DFT results

At the r²SCAN level, the (101) CuGaHf4 surface (space group P4/mcc) (thickness t = 6.1 Å) shows a DOS near E_F (about ±0.2 eV) of 1.020 states/eV per atom.
At the HSE06 level, CaGeZn (space group P-6m2) shows a DOS near E_F (about ±0.4 eV) of 0.161 states/eV per atom.
At the HSEsol level, the (001) IrN2Sr2 surface (space group I4/mmm) (thickness t = 12.4 Å) shows a calculated energy band gap of 0.00 eV.
According to r²SCAN, At4Au2Zn (space group I-42m) (remark: doubtful: it includes the strain energy of another functional's geometry) has a heat of formation of -0.36 eV/atom.
In experiments on SnO2 (P42/mnm), the electron affinity is 4.8 eV. According to HISS, the (001) surface of SnO2 (space group Pnma) (16.9 Å film) has an electron affinity (EA) of 5.99 eV.
Measurements on NpAs2 (P4/nmm) find a volume of 20.95 Å³/atom (diffraction). According to PET-OMat-S (machine-learned potential), NpAs2 (space group P4/nmm) has an atomic volume of 21.1 Å³ per atom.
At the r²SCAN level, the (11-20) Ca2CuNi3Si2 surface (space group P3m1) (thickness t = 6.0 Å) shows a DOS near E_F (about ±0.2 eV) of 0.572 states/eV per atom.
According to HSE06+D3(BJ), neutral S_Se (site 2 of 7) in ordered TiPtS0.5Se3.5 (space group P3m1) (36-atom supercell) (remark: doubtful: the average over energy may be far from the value at the Fermi level itself, and can even change the other way) has a DOS near E_F (about ±0.4 eV) of 0.175 states/eV per atom.